Simulation summary

Calculations on the Ca-Mg-Cu compound CaMg2Cu2 [C2/m, #12] with r2SCAN+D3(BJ) yield a calculated energy gap of 0.00 eV.
With HSE06 hybrid DFT, we obtain for the (100) surface of CaCu2As2 [P4/nmm] (4.1 Å film) a calculated energy gap of 0.00 eV.
With HSE06 hybrid DFT, we obtain for Al2As2Ga2PSb [Pm, #6] a calculated energy gap of 1.16 eV.
Calculations on calcium gallium silicide (Ca3Ga4Si2) [C2/m, #12] with HSE06 hybrid DFT yield a calculated energy gap of 0.00 eV.
With DFT (PBEsol), we obtain for the (100) facet of strontium arsenide (Sr2As) [I4/mmm, #139] (film thickness 11.9 Å) a calculated energy gap of 0.00 eV.
Calculations on the (110) facet of Y-Sc-Rh-Pt compound YScRhPt [P4mm, #99] (film thickness 7.0 Å) with HSE06 hybrid DFT yield a calculated energy gap of 0.00 eV.
With HSE06 hybrid DFT, we obtain for the (110) facet of Ag-Cu-Au-Sn compound AgCuAu2Sn2 [Cmme, #67] (film thickness 10.6 Å) a calculated energy gap of 0.00 eV.
Calculations on La3Pd2Ge2 [Immm] with HSE06 hybrid DFT yield a calculated energy gap of 0.00 eV.
With vdW-DF3-opt1, we obtain for the (010) facet of magnesium zinc oxide (MgZn2O3) [Pmn21, #31] (film thickness 9.6 Å) a calculated energy gap of 1.37 eV. As measured, MgZn2O3 (alloy, P63mc) has a band gap of 3.99 eV (film, optical transmission).
With HSE06 hybrid DFT, we obtain for the (010) facet of Zr-Ti-Zn compound Zr5TiZn6 [Cmmm, #65] (film thickness 20.7 Å) a calculated energy gap of 0.00 eV.
With HSE12, we obtain for a free-standing 2D crystal of I2OTh [R3m, #160] (number of layers: 4) a calculated energy gap of 2.76 eV.
Calculations on La6NO5 [C2/m] with HSE06 hybrid DFT yield a calculated energy gap of 0.00 eV.
With HSE06 hybrid DFT, we obtain for iron germanide (Fe4Ge) [I4/m, #87] a calculated energy gap of 0.00 eV.
With vdW-DF-cx, we obtain for hafnium tantalum nitride (HfTa4N4) [I4/m, #87] a calculated energy gap of 0.00 eV.
With r2SCAN meta-GGA, we obtain for AlBaFSi [P4/nmm, #129] a calculated energy gap of 0.00 eV.
With HSE03, we obtain for the (110) facet of Ti-Cu-Zn compound Ti3CuZn2 [P4/mmm, #123] (film thickness 3.9 Å) a calculated energy gap of 0.00 eV.